DFT results

compound; symmetry; case; expt.; functional; remark; result
face-centered cubic platinum; -; neutral Pt vacancy, 27-atom supercell, elemental reference states; Pt (fcc, Fm-3m): vacancy formation energy = 1.5 eV; GFN1-xTB (tight binding); -; defect formation energy -0.33 eV
monoclinic Ti₄Hf₄C₅; C2/m; -; -; PBEsol; -; energy of formation -0.80 eV per atom
HfTiV2O8; C222; -; -; rSCAN; -; "density of states within about 0.4 eV of the Fermi level 0.409 states/eV per atom; spin polarisation near the Fermi level 99.44 %; largest spin moment on one atom 1.048 μB"
ZrNbC2; R-3m; -; -; PBE; -; "lattice constant a 3.235 Å; lattice constant c 15.92 Å; density 7.186 g/cm³; mean distance to the nearest neighbour 2.274 Å; shortest distance between two atoms 2.256 Å"
rhombohedral Al₂PSb; R3m; -; -; HSE06; -; calculated band gap 1.11 eV
HfZrTiS6; R3; -; -; PET-MAD-S 1.6+D3(BJ) (machine-learned potential); -; lowest optical phonon at the zone centre (negative if imaginary) 66.91 cm⁻¹
monoclinic TiCoLi₂O₄; C2/m; (0 1 0)-oriented surface, 7.4 Å thick film; -; r2SCAN; -; largest spin moment on one atom 2.528 μB
monoclinic In₃Ni; C2/m; -; -; PET-OMat-S (machine-learned potential); -; volume 22.2 Å³ per atom
rhombohedral ScSbSe₂Te; R3m; two-dimensional structure, 2-layer-thick film; -; PBE+D3(BJ); doubtful; ionization potential 6.01 eV
clinopyroxene magnesium metagermanate; -; (0 0 1)-oriented surface, 5.1 Å thick film; bulk MgGeO3 (Pbca): optical gap = 5.68 eV (polycrystal, 295 K, diffuse reflectance); HSE06@PBE; -; calculated band gap 4.42 eV
Ta; Im-3m; (110) surface, 4.6 Å film; Ta (bcc, Im-3m): mean surface energy = 2.9 J/m² (value for 0 K); PBEsol; -; surface energy 2.62 J/m²
rhombohedral Si₅CGe₄; R3m; (112̄0)-oriented surface, 3.8 Å thick film; -; PBEsol; -; ionization potential 5.08 eV
1T-PtS2; P-3m1; sheet, 4 layers; -; rev-vdW-DF2; -; ionization potential 5.69 eV
bcc potassium metal; -; (1 1 1)-oriented surface, 9.0 Å thick film; K (bcc, Im-3m): mean surface energy = 0.149 J/m²; PBEsol; -; surface energy 0.15 J/m²
InGaSSe; -; neutral S vacancy in a sheet, 36-atom cell; -; r2SCAN; doubtful; ionization potential 5.64 eV
trigonal HgCdSe₂; P3m1; neutral vacancy on the Se sublattice (next to 3 Cd and 1 Hg), 36-atom simulation cell; -; HSE06; -; "calculated widest gap near the Fermi level 1.034 eV; calculated gap between filled and empty levels 1.034 eV"
polar orthorhombic hafnium dioxide; Pca2₁; (1 0 0)-oriented surface, 5.2 Å thick film; bulk HfO2 (phase not stated): band gap = 5.68 eV; PBEsol; -; calculated band gap 4.07 eV
Mg3ZnO4; Pm-3m; -; -; PBE0; -; "calculated widest gap near the Fermi level 4.909 eV; calculated gap between filled and empty levels 4.909 eV"
SnTiS₂Se₂; -; two-dimensional structure; -; LDA; -; calculated band gap 0.00 eV
Janus SnSSe; P3m1; -; SnSSe (alloy, P-3m1): band gap = 1.59 eV (nanostructure, diffuse reflectance); HSE06; -; "calculated widest gap near the Fermi level 1.486 eV; calculated gap between filled and empty levels 1.486 eV"
rhombohedral Ti₂ZnMgO₆; R3; -; -; r2SCAN; -; energy of formation -2.99 eV per atom
rock-salt lead(II) telluride; -; -; volume = 33.60 Å³/atom (diffraction); PET-OMAD-S (machine-learned potential); -; volume 33.4 Å³ per atom
WMo3S6Se2; P3m1; As substituting for Se (next to 3 W), 1 in 6; -; PBE+D3(BJ); -; substitution energy 1.57 eV
zinc-blende SiGe; F-43m; (110) surface, 15.7 Å film, hydrogen-capped; -; PBEsol; -; ionization potential 4.41 eV